Computed values

PET-OMat-S (machine-learned potential) run on TiNbCo6 (space group P4/mmm), (001) plane strained biaxially by +1.5%, remaining dimensions unchanged finished: E(ε) − E(0) = 6.850 meV atom⁻¹, mean in-plane stress (negative in compression) = 5.906 GPa
GGA-PBEsol run on SnCO4 (space group Cc) finished: volume = 12.0 Å³ per atom
GGA-PBEsol run on 3C-GeC (remark: doubtful: it includes the strain energy of another functional's geometry) finished: ΔH_f = 0.41 eV per atom
PET-OMat-S (machine-learned potential) run on In3BP4 (space group Pm) finished: ΔH_f = -0.04 eV per atom
GGA-PBE run on TiTaMo4 (space group P2/m), -0.75% biaxial strain in the (001) plane finished: volume = 16.1 Å³ per atom
GGA-PBE run on Nb3Zn (space group Pmm2) finished: mean density of states in a window of roughly ±0.2 eV centred on E_F = 0.948 states/eV per atom
GGA-PBE run on PtPdNi2Ge4 (space group Pm), ε_[001] = -2%, uniaxial finished: mean density of states in a window of roughly ±0.2 eV centred on E_F = 0.291 states/eV per atom, E(ε) − E(0) = 2.222 meV atom⁻¹, axial stress under uniaxial loading (tensile positive) = -2.278 GPa
PET-OMat-S (machine-learned potential) run on Na2PdC2 (space group P-3m1), (0001) plane strained biaxially by +1% finished: E(ε) − E(0) = 0.769 meV atom⁻¹, mean in-plane stress (negative in compression) = 0.638 GPa
GGA-PBEsol run on Ge2BiSbTe5 (space group Cm), (001) plane strained biaxially by +0.8% finished: lattice parameter a = 13.55 angstrom, b lattice parameter = 6.089 angstrom, lattice parameter c = 9.517 angstrom, ρ = 6.667 g cm⁻³, mean NN distance = 2.853 angstrom, shortest bond length from Te to its first coordination sphere = 2.732 angstrom
PET-OMat-S+D3(BJ) (machine-learned potential) run on Li2SrSiO4 (space group P3_121), +2.25% [11-20]/[1-100] shear strain finished: E(ε) − E(0) = 1.023 meV atom⁻¹, τ_shear = 1.316 GPa
SevenNet-0 (machine-learned potential) run on Cd2HgTe3 (space group Imm2) finished: volume = 36.6 Å³ per atom
GGA-PBE run on Sc3SbSe6, 2D sheet (remark: doubtful) finished: E_vac − E_VBM = 6.48 eV
GGA-PBEsol run on Nb2VN3 (space group P-3m1), at p = 1.5 GPa finished: lattice parameter a = 3.021 angstrom, lattice parameter c = 7.431 angstrom, ρ = 7.881 g cm⁻³, mean NN distance = 2.123 angstrom
rSCAN run on AgCuS (space group Cmcm) finished: calculated minimum direct band gap = 0.534 eV [observed: AgCuS (room-temperature orthorhombic (beta), Cmc21): band gap 0.9 eV (optical diffuse reflectance)]
rev-vdW-DF2 run on AlB4N3As2 (space group Cm) finished: calculated minimum direct band gap = 1.339 eV
GGA-PBE run on BaSrRuO4 (space group I4mm), (001) plane strained biaxially by -4.5%, remaining dimensions unchanged finished: mean density of states in a window of roughly ±0.2 eV centred on E_F = 0.387 states/eV per atom, E(ε) − E(0) = 68.78 meV atom⁻¹, mean in-plane stress (negative in compression) = -19.63 GPa
r2SCAN+D4 run on AlB4N5 (space group R3m), (10-10) plane strained biaxially by +2% finished: calculated minimum direct band gap = 4.294 eV
GGA-PBEsol run on Hf6TaNbC8 (space group C2/m), (001) plane strained biaxially by -3% finished: volume = 11.4 Å³ per atom
SevenNet-l3i5 (machine-learned potential) run on antiperovskite Mn3InC (space group Pm-3m) finished: volume = 12.3 Å³ per atom
r2SCAN meta-GGA run on Au3In4Sn2 (space group P-3m1), ε_[0001] = +0.75%, uniaxial finished: volume = 24.3 Å³ per atom
PBE+D3(BJ) run on WMoS2Te2 (space group P3m1) finished: volume = 20.6 Å³ per atom
r2SCAN meta-GGA run on ZrTa3Si8 (space group Cm) (remark: doubtful: it includes the strain energy of another functional's geometry) finished: ΔH_f = -0.34 eV per atom
GGA-PBE run on CsCd4As3 (space group P4/mmm) finished: calculated electronic band gap = 0.22 eV
DFT-LDA run on CdMnTe2 (space group P3m1) (remark: not the ground state) finished: maximum local spin moment = 4.718 Bohr magnetons